Computed values

Calculations on cubic HfO2 with r2SCAN yield a CBM effective mass of 0.85 m0.
When GeO2 (P42/mnm) is measured, the static permittivity is 14.5 (single crystal, in the basal plane, infrared reflectance). Calculations on rutile GeO2 with PBE (remark: doubtful) yield a total (electronic + ionic) dielectric constant of 15.3.
Experiment gives unstrained HgS (P3221) a band gap of 2.0 eV. Calculations on cinnabar (HgS) [P3221] (-3% biaxial strain in the (0001) plane, other dimensions held) with GW (G0W0@PBE) yield a calculated lowest direct bandgap of 1.637 eV.
Experiment gives KI (Fm-3m) at ambient pressure a volume of 43.78 Å³/atom (diffraction). With PBEsol, we obtain for B1 KI (at p = 1.5 GPa) a volume of 39.0 Å³ per atom.
In the lab, SiO2 (amorphous) shows an electron mass of 0.5 m_e (film, tunnelling effective mass, thermally grown thin oxide, Fowler-Nordheim tunnelling). Calculations on SiO2 [#46] ((001) biaxial strain, ε = -1.6%) with WC yield a CBM effective mass of 0.60 m0.
With MACE-MPA-0 (machine-learned potential), we obtain for MgPb2Se2Te [#71] a volume of 28.9 Å³ per atom.
Calculations on NbMoGe2Si2 [F222] (-2.25% uniaxial strain along [100]) with LDA yield a volume of 14.2 Å³ per atom.
When HfGeO4 (I41/a) is measured, the volume is 10.34 Å³/atom (diffraction). Calculations on HfGeO4 [#65] with MACE-MPA-0 (machine-learned potential) yield a volume of 11.2 Å³ per atom.
With PET-OMAD-S (machine-learned potential), we obtain for PbSi4Ge5 [I-4m2] a GH of 24.10 GPa, a VRH-averaged elastic modulus E of 64.56 GPa, a C11 of 117.9 GPa, a C12 of 32.88 GPa, a C13 of 51.11 GPa and a C33 of 97.61 GPa.
With revTPSS, we obtain for Ga6N3P2As [#156] ((0001) biaxial strain, ε = +1.2%) a N(E) within ~0.4 eV of EF of 0.068 states/eV per atom.
Calculations on GaInCd2O5 [#194] with SevenNet-l3i5 (machine-learned potential) (remark: without LO-TO splitting) yield a highest phonon wavenumber at q = 0 (without LO–TO splitting) of 545 1/cm.
Calculations on Mn6VSbO12 [#12] with PBE+U yield a magnetic moment per atom of 1.30 Bohr magnetons per atom.
Calculations on SnSi2 [#225] with PBE yield a volume of 23.5 Å³ per atom.
With PBE, we obtain for MoW3Te8 [#187] a directionally averaged hole effective mass (harmonic mean) of 0.514 m0.
With PBEsol, we obtain for CoHfSi4 [#38] a calculated density of 7.046 g/cm^3, a mean nearest-neighbour distance of 2.450 Å, a unit-cell edge length a of 3.652 Å, a b lattice parameter of 3.536 Å, a unit-cell edge length c of 12.77 Å and a mean distance between the cobalt site and the 10 closest atoms of 2.513 Å.
With mBJ, we obtain for Al3ScO6 [#8] (+3.6% biaxial strain parallel to (100), zero out-of-plane strain) (remark: doubtful) a CBM effective mass of 2.06 m0.